Crystal  Symmetry  System  measured  Method  Remark  Result
WTaC2  P4/mmm  -1.2% biaxial strain in the (001) plane  -  PBE  -  D(E) averaged from about 0.2 eV below to about 0.2 eV above E_F 0.396 states/eV per atom; mean Fermi velocity ⟨v_F⟩ 8.355 10⁵ m/s; half-trace of the in-plane stress tensor (compression negative) -10.84 GPa
PtNiCu2  R3m  -  -  MACE-MPA-0 (machine-learned potential)  -  shear modulus (VRH average) 69.67 GPa; Hill Young's modulus E_H 184.8 GPa; C11 308.2 GPa; C12 136.8 GPa; C13 107.6 GPa; C33 278.0 GPa
Ta3NbO10  Pm  +3.6% biaxial strain in the (001) plane  -  LDA  -  first-shell Ta bond distance (max.) 2.020 Å; strain perpendicular to the (001) plane 0.577 %
MnCrS2Br2  -  sheet  -  AM05  -  D(E) averaged from about 0.2 eV below to about 0.2 eV above E_F 0.425 states/eV per atom; near-E_F spin polarization 40.91 %; maximum site-projected spin moment 3.551 Bohr magnetons
NbTi3N4  R-3m  +4.5% biaxial strain in the (0001) plane  -  GFN1-xTB (tight binding)  -  energy relative to the unstrained structure 43.52 meV atom⁻¹; half-trace of the in-plane stress tensor (compression negative) 16.42 GPa
ordered Cd0.5Hg0.5S0.75Se0.25  P3m1  +2% biaxial strain in the (10-10) plane, other dimensions held  -  PET-OMat-S (machine-learned potential)  -  energy relative to the unstrained structure 7.172 meV atom⁻¹; half-trace of the in-plane stress tensor (compression negative) 1.992 GPa
ordered ZnS0.5Se0.5  P3m1  -  -  PBE  -  electron effective mass 0.13 m_e
ordered PbSe0.5Te0.5  Pm  -3% biaxial strain in the (010) plane  -  GFN1-xTB (tight binding)  -  volume 27.3 A^3/atom
cubic SrSnO3  Pm-3m  -  SrSnO3 (Pnma): band gap 3.93 eV  HSE06  -  computed band-gap energy 3.05 eV
full-Heusler FeCo2Ge  -  -  -  PBE  doubtful  D(E) averaged from about 0.2 eV below to about 0.2 eV above E_F 0.623 states/eV per atom; near-E_F spin polarization -39.87 %
Te  Pm-3m  +3% shear strain between [110] and [001]  -  PBE  -  energy relative to the unstrained structure 0.648 meV atom⁻¹; shear stress τ 0.176 GPa
WTaZrSi6  P2  -  -  PBEsol  -  length of lattice vector a 4.764 Å; length of lattice vector b 6.583 Å; unit-cell parameter c 4.784 Å; volumetric mass density 7.930 g cm⁻³; average nearest-neighbour interatomic distance 2.557 Å; β (conventional cell) 119.4 degrees
ordered W0.75Mo0.25Se3  P4  -  -  PET-MAD-S 1.6 (machine-learned potential)  without LO-TO splitting  maximum zone-center phonon frequency (no LO-TO splitting) 366 cm-1
ZrSi3O8  P3m1  -  -  PBE  -  length of lattice vector a 5.470 Å; unit-cell parameter c 9.361 Å; volumetric mass density 2.077 g cm⁻³; average nearest-neighbour interatomic distance 1.648 Å
ZrGdF7  P2_1  -  -  PBE+U  -  magnetization M 0.78 μB per atom
ordered In0.75Ga0.25P0.25Sb0.5As0.25  Pmm2  -  -  PBEsol  -  softest optical mode frequency at q = 0 (negative if unstable) 38.49 cm-1
Zn2MgO3  P3m1  -3% biaxial strain in the (10-10) plane  -  rigid-ion Morse (force field)  -  energy relative to the unstrained structure 8.837 meV atom⁻¹; half-trace of the in-plane stress tensor (compression negative) -3.867 GPa
Tl2MnNb6O18  P-3m1  -  -  PBE+U  -  enthalpy of formation -2.71 eV/atom
PbCdSSe  Pmm2  -  -  PBEsol  -  softest optical mode frequency at q = 0 (negative if unstable) 31.25 cm-1
PdPtGeSi  Pm  -  -  PET-OMat-S (machine-learned potential)  without LO-TO splitting  maximum zone-center phonon frequency (no LO-TO splitting) 358 cm-1
SnHfSr2O6  P4/mmm  started as P4mm  -  r2SCAN  doubtful: it includes the strain energy of another functional's geometry  enthalpy of formation -3.04 eV/atom
RuMoV2  Fm-3m  -  -  r2SCAN  -  softest optical mode frequency at q = 0 (negative if unstable) 200.1 cm-1
rock-salt cobaltous oxide  Fm-3m  -  shear modulus 72 GPa (rock salt, single crystal, 300 K, Hill average from single-crystal constants, resonance), Young's modulus 186 GPa (cubic, 293 K, polycrystal average from single-crystal data), C11 261.23 GPa (single crystal, 298 K), C12 146.99 GPa (single crystal, 298 K), C44 80.3 GPa  rigid-ion Morse (force field)  not the ground state  shear modulus (VRH average) 94.48 GPa; Hill Young's modulus E_H 236.7 GPa; C11 264.1 GPa; C12 107.1 GPa; C44 106.9 GPa
cubic lead(II) titanate  -  -  -  HSE06  -  computed min. direct gap 2.760 eV
InBN2  P3m1  -  -  LDA  doubtful: the cell is unstable against strain in DFT  C11 135.4 GPa; C12 249.9 GPa; C13 111.9 GPa; C33 587.1 GPa; C44 59.09 GPa
HfMg  R-3m  -  -  PET-OMat-S (machine-learned potential)  -  softest optical mode frequency at q = 0 (negative if unstable) 103.2 cm-1
NiZr2  I4/mcm  at 2 GPa  -  PBEsol  -  softest optical mode frequency at q = 0 (negative if unstable) 128.2 cm-1
CdSnS2  P4/mmm  -  -  MACE-MPA-0 (machine-learned potential)  -  volume 22.9 A^3/atom
ordered AlP0.875As0.125  R3m  -0.75% biaxial strain in the (0001) plane  -  PBE  -  computed band-gap energy 1.20 eV
In2Pt8Te  P4/mmm  -3% biaxial strain in the (001) plane  -  PBEsol  -  volume 16.5 A^3/atom
wurtzite indium monoarsenide  -  -  a = 4.274 Å (wurtzite)  PBEsol  -  average nearest-neighbour interatomic distance 2.636 Å; length of lattice vector a 4.298 Å; unit-cell parameter c 7.063 Å; mean In-site bond distance (CN = 4) 2.638 Å
GaB3N3Sb  Pmm2  -  -  r2SCAN+D3(BJ)  -  computed band-gap energy 0.00 eV